Calculated properties

We ran DFT-r2SCAN on a neutral vacancy on the selenium sublattice (V_Se) in Na3NbSe4 (I-43m) (32-atom cell, chemical potentials of the pure elements) (remark: doubtful: the run may have ended in a false, metastable or unconverged electronic or spin state) and found that its energy of formation is 3.6 eV.

We ran BEEF-vdW on AsHgSbSr2(1 1 0) surface (Cmc21) (film 8.8 angstroms in thickness) and found that its EA is 2.7 eV.

We ran HSE12s on C5MoNbW3 (P3m1) and found that its density of states within about 0.4 eV of the Fermi energy is 0.236 states/eV per atom.

We ran DFT-HSE06 on the (100) surface of Co5Pd2 (C2/m) (8.4 Å film) and found that its density of states within about 0.2 eV of the Fermi energy is 0.258 states/eV per atom and its spin polarization around the Fermi energy is -12.41 %.

We ran DFT-HSE06 on Ag5F6 (C2/m) and found that its density of states within about 0.4 eV of the Fermi energy is 0.284 states/eV per atom.

When AsCs2MgPPb (Pmm2) is calculated with DFT-PBEsol, the computed bandgap energy is 0.0 eV.

We ran r2SCAN+SOC on a neutral Cu vacancy (site 3 of 3) in Ca2Cu4GaSi3 (P-4m2) (30-atom cell) and found that its density of states within about 0.4 eV of the Fermi energy is 0.372 states/eV per atom.

When Si substituting for Al (site 4 of 7) in Ru2Pt5AgAl7 (Cm) (1 in 21) is calculated with DFT-r2SCAN (remark: doubtful: the cells may differ in a second way, such as a distortion that only some of them made, so their differences needn't come from the stated change), the density of states within about 0.4 eV of the Fermi energy is 0.487 states/eV per atom.

When TaW5 (C2/m) is calculated with HISS, the density of states within about 0.4 eV of the Fermi energy is 0.275 states/eV per atom.

We ran SevenNet-l3i5 (machine-learned potential) on CaNi4Sb2(1 0 1) surface (I4/mcm) (film 13.5 angstroms in thickness) and found that its surface formation energy is 1.0 J/m2.

When GaInSrZn2 (Imm2) is calculated with DFT-PBEsol, the ΔH_f is -0.3 eV/atom.

When Ga2TeSe (C2/m) is calculated with rVV10, the lowest zone-center optical phonon frequency (negative if imaginary) is 16.05 cm^-1.

When a neutral vacancy on the phosphorus sublattice (V_P) (site 3 of 4) in Ga6InP7 (Imm2) (28-atom cell, chemical potentials of the pure elements) is calculated with DFT-HSE06 (remark: doubtful: it includes the strain energy of another functional's geometry), the energy of formation is 3.2 eV.

When a neutral bismuth interstitial (Bi_i) in Ba3Bi4O12 (Im-3) (38-atom cell, chemical potentials of the pure elements) is calculated with DFT-r2SCAN (remark: doubtful), the energy of formation is -2.8 eV.

We ran MACE-MPA-0 (machine-learned potential) on the (001) surface of InCrO3 (Pnma) (10.3 Å film) (remark: not the ground state) and found that its surface formation energy is 1.4 J/m2.

We ran DFT-r2SCAN on cobalt replacing rhodium (Co_Rh) (site 4 of 4) in Rh9W2Zn (P4/mmm) (5.56% Co-doped) and found that its density of states within about 0.4 eV of the Fermi energy is 0.747 states/eV per atom.

We ran DFT-HSE06 on indium replacing lead (In_Pb) in PbS3Sn2 (P-3m1) (1-in-4 replacement) and found that its computed electronic gap between occupied and empty levels is 0.000 eV.

We ran DFT-PBEsol on a neutral C vacancy (next to 1 Mo and 5 Zr) in Zr3MoC2N2 (P1) (32-atom cell) and found that its density of states within about 0.4 eV of the Fermi energy is 0.369 states/eV per atom.

When a neutral Pd vacancy (site 5 of 5) in MoPd12Au3 (P4/mmm) (32-atom cell) is calculated with r2SCAN+SOC, the density of states within about 0.4 eV of the Fermi energy is 1.028 states/eV per atom.

When the (110) surface of LiMoOsAl (F-43m) (10.6 Å film) is calculated with optB86b-vdW, the density of states within about 0.2 eV of the Fermi energy is 0.653 states/eV per atom.

We ran HSE06+D3(BJ) on sulfur replacing selenium (S_Se) (6-fold site) in rhombohedral Bi2Se3 (R-3m) (1-in-21 replacement) and found that its computed widest band gap in the vicinity of the Fermi level is 0.581 eV and its computed electronic gap between occupied and empty levels is 0.581 eV. When undoped Bi2Se3 (tetradymite, R-3m) is measured, the band gap is 0.27 eV (298 K).

When neutral gold on the antimony site (Au_Sb) in Au4In3Sb (I4/mmm) (32-atom cell, chemical potentials of the pure elements) is calculated with r2SCAN+SOC (remark: doubtful: it includes the strain energy of another functional's geometry), the energy of formation is 0.6 eV.

When C4Mo3Nb (Fmm2) is calculated with DFT-HSE06, the density of states within about 0.4 eV of the Fermi energy is 0.308 states/eV per atom.

We ran r2SCAN+D3(BJ) on ordered Al0.5Ga1.5Te5 (P1) and found that its ΔH_f is -0.3 eV/atom.

We ran PET-OMat-S (machine-learned potential) on iron replacing cobalt (Fe_Co) (site 2 of 4) in ordered Ta0.5Nb0.5WCo4 (P3m1) (1-in-24 replacement) and found that its ΔE_sub is -0.1 eV.

We ran SevenNet-0 (machine-learned potential) on La2O5Te2Zr2 (I4/mmm) and found that its mean atomic volume is 21 Å3/atom.

We ran HISS+SOC on La2O3(0001) surface (R-3c) (film 5.1 angstroms in thickness) and found that its E_vac − E_VBM is 4.4 eV.

When SeZn (Fm-3m) is calculated with DFT-r2SCAN, the mean atomic volume is 19 Å3/atom. Experimentally, SeZn (F-43m) has a volume of 22.55 Å³/atom (diffraction).

We ran DFT-PBEsol on Nb2S(1 0 0) surface (C2/m) (film 20.4 angstroms in thickness) and found that its density of states within about 0.2 eV of the Fermi energy is 0.610 states/eV per atom.

We ran DFT-HSE06 on IrLaOSb(1 0 0) surface (P4/nmm) (film 6.3 angstroms in thickness) (remark: doubtful: it includes the strain energy of another functional's geometry) and found that its surface formation energy is 1.1 J/m2.

We ran DFT-r2SCAN on gold replacing tin (Au_Sn) in O4SnSr2 (P42/ncm) (1-in-4 replacement) and found that its net spin magnetisation per cell is 1 μ_B and its largest atomic spin magnetic moment is 0.385 μ_B.

We ran MACE-MPA-0 (machine-learned potential) on Co3Ni4V(1 0 0) surface (I4/mmm) (film 6.9 angstroms in thickness) and found that its surface formation energy is 2.5 J/m2.